First-principles data

Calculations on GeSi₅C₅Sn in Pm ((001)-plane biaxial strain: -1%) with PET-MAD-S 1.6 (machine-learned potential) yield a volume of 12.3 Å³ per atom. Calculations on ScCu₂ in I4/mmm with revTPSS yield a D(E) averaged from about 0.2 eV below to about 0.2 eV above E_F of 0.382 states/eV per atom and a mean Fermi speed of 5.070 10⁵ m/s. Calculations on SrIn₂P₂ in P6₃/mmc (-3% axial strain in the [0001] direction) with GGA-PBEsol (remark: doubtful: the gap is so narrow that the bands may be crossed or inverted) yield a calculated minimum direct energy gap of 0.078 eV. When ZnSiN2 (Pna21) is measured, the refractive index is 2.18 (film, at 676.4 nm, in the basal plane, TM guided mode, assumed to be n_y). With PBE+D3(BJ), we obtain for zinc silicon nitride in P3m1 (remark: doubtful) an ε_∞ (isotropic average) of 5.898 and an isotropically averaged refractive index n(λ → ∞) of 2.429. Calculations on ThCr2Si2-type LaNi₂As₂ (pressurized to 1.5 GPa) with GGA-PBEsol yield a D(E) averaged from about 0.2 eV below to about 0.2 eV above E_F of 0.447 states/eV per atom. Calculations on In2O3 in R-3 (+5.4% shear strain between [0001] and [11-20]) with GGA-PBEsol (remark: doubtful) yield a directional harmonic mean hole mass ⟨1/m_h*⟩⁻¹ of 1.909 m0. Calculations on Ta₃VO₁₀ in Amm2 ((001)-plane biaxial strain: +1.6%) with HSEsol yield a calculated band gap of 3.27 eV. As measured, NaO4I (I41/a) has a volume of 14.18 Å³/atom (diffraction). With PBE+D3, we obtain for NaO₄I in F-43m a volume of 21.8 Å³ per atom.